Simulation summary

Q: What does derived from HSE06, and from the study of a defect (r2SCAN, against HSE06's band edges, with one trapped carrier's self-interaction removed) give for a gallium atom occupying a germanium lattice site in tetragonal GeO2?
A: The distance from the dopant's acceptor transition level to the nearer of the VBM and CBM is 0.66 eV.

Q: What does r2SCAN+U give for NiGa3V4O16 (P-1) (remark: the magnetic order is undecided)?
A: The maximum local moment m_max is 1.02 Bohr magnetons, the saturation magnetisation μ_0M_s is 0.04 T and the lowest energy among non-FM spin configurations, referenced to FM is 0.0 meV per magnetic atom.

Q: What does r2SCAN+rVV10 give for Sr4Al2Ge2S3 (P-3m1)?
A: The D_calc is 3.87 g cm⁻³, the ΔE vs. competing phases is 3 meV per atom and the E_coh is 4.54 eV/atom.

Task: estimate the DFT (r2SCAN) result for NiZnAs (F-43m, #216).
Answer: G-modulus 30 GPa and Young's modulus E 82 GPa

Task: estimate the r2SCAN+U result for Ni4MnGe3O12 (R-3, #148).
Answer: maximum local moment m_max 2.56 Bohr magnetons, saturation magnetisation μ_0M_s 0.30 T and lowest energy among non-FM spin configurations, referenced to FM -27 meV per magnetic atom

Task: estimate the DFT (r2SCAN) result for Ba2Cu3O6 (P42212, #94).
Answer: weighted surface energy γ̄ (Wulff shape) 0.69 J m-2, relative area of the most exposed facet family in the Wulff construction 66 % and equilibrium morphology flatness 1

Q: What does hybrid DFT (HSE06) give for CaCo7F16 (I422)?
A: The cell volume per atom is 11.0 A^3/atom.

Q: What does r2SCAN+rVV10 give for ZnBePN3 (Cc)?
A: The G-modulus is 143 GPa and the Young's modulus E is 352 GPa.

Q: What does DFT (r2SCAN) give for Pt12Cu8Be (C2/m, #12)?
A: The compression modulus is 225 GPa.

Q: What does DFT (r2SCAN) give for CaAlSiN3 (Cc, #9)?
A: The E_form is -1.53 eV/atom.

Q: What does DFT (r2SCAN) give for Li2Al2TiSi3O12 (P1, #1)?
A: The net magnetic moment μ is 0.00 Bohr magnetons per atom.

Q: What does DFT (r2SCAN) give for Ba2Sc8Mg3Ir5 (I4/mmm, #139)?
A: The D_calc is 6.74 g cm⁻³, the ΔE vs. competing phases is 101 meV per atom, the E_coh is 4.88 eV/atom and the total DOS at the Fermi energy is 0.64 per eV per atom.

Q: What does DFT (r2SCAN) give for CsSc4N2Te3 (P4/mmm, #123)?
A: The net magnetic moment μ is 0.00 Bohr magnetons per atom.

Task: estimate the HSE06, as a correction to r2SCAN+rVV10 result for the (11-1) surface of Cd2Zn2Te3Se (C2).
Answer: IP (HSE06, most stable facet) 5.73 eV and electron affinity χ calculated with HSE06 3.87 eV

Q: What does DFT (r2SCAN) give for Y4Ga2SiSb (Cmcm, #63)?
A: The calculated band gap Eg is 0.00 eV.

Q: What does DFT (r2SCAN) give for Sr2La6O9 (R-3m)?
A: The E_form is -3.15 eV/atom.

Q: What does DFT (r2SCAN) give for Nb5S4 (I4/m, #87)?
A: The cell volume per atom is 17.3 A^3/atom.

Q: What does DFT (r2SCAN) give for Rb2ZrTe3 (P21/c, #14)?
A: The net magnetic moment μ is 0.00 Bohr magnetons per atom.

Task: estimate the r2SCAN+rVV10 result for Mg4Se3S (P-6m2).
Answer: D_calc 3.87 g cm⁻³, ΔE vs. competing phases 29 meV per atom and E_coh 3.81 eV/atom

Task: estimate the DFT (r2SCAN) result for Ti2TcFe (P4/mmm, #123).
Answer: net magnetic moment μ 0.20 Bohr magnetons per atom

Q: What does DFT (r2SCAN) give for a (150) slab of YGe3 (Cmcm, #63)?
A: The work function Φ is 3.93 eV.

Q: What does BEEF-vdW against the same mixture give for LiTaO2 (P63/mmc, #194) (compare: mixture)?
A: The E(compound) − E(competing-phase mixture) in BEEF-vdW is 20 meV per atom.

Task: estimate the DFT (r2SCAN) result for U3Hf6P10 (P1, #1).
Answer: calculated band gap Eg 0.00 eV

Q: What does r2SCAN+rVV10 give for RhTe (P21/c) (no spin)?
A: The calculated band gap Eg is 0.00 eV.

Q: What does DFT (r2SCAN) give for Zr5Tl4C4 (P-3m1, #164)?
A: The D_calc is 9.09 g cm⁻³, the E_coh is 5.84 eV/atom and the total DOS at the Fermi energy is 0.238 per eV per atom.

Task: estimate the DFT (r2SCAN) result for interstitial H in Y6Cu16Al7 (Fm-3m).
Answer: binding energy of an extra hydrogen atom to the host lattice 1.20 eV, partial atomic volume of a single added H atom -3.4 Å³ and change in total cell magnetisation on addition of one hydrogen atom -0.76 Bohr magnetons

Q: What does DFT (r2SCAN) give for the (011) surface of Y2CoRuGa2 (Pmc21)?
A: The r2SCAN molecular adsorption energy of N2 is -1.54 eV.

Q: What does DFT (r2SCAN) give for a (21-30) slab of Cr2WO6 (P-31m, #162)?
A: The surface formation energy is 1.65 J m-2.

Task: estimate the r2SCAN+rVV10 result for Rb2Sc6Te9 (P63/mcm, #193).
Answer: E_form -1.44 eV/atom

Q: What does DFT (r2SCAN) give for Cs18O5Te3 (P21/m, #11)?
A: The cell volume per atom is 52.4 A^3/atom.

Q: What does DFT (r2SCAN) give for Ni7Pt24Pb (Pm-3m)?
A: The D_calc is 18.66 g cm⁻³, the ΔE vs. competing phases is 36 meV per atom, the E_coh is 5.44 eV/atom and the total DOS at the Fermi energy is 0.98 per eV per atom.

Task: estimate the a hybrid's calculation of manganese's light (HSE06 ΔSCF on r2SCAN+U's structure, scaled to measurement) result for CaMgAuI5 (C2/m, #12) (ion: Mn2+).
Answer: Mn²⁺ emission energy 1.87 eV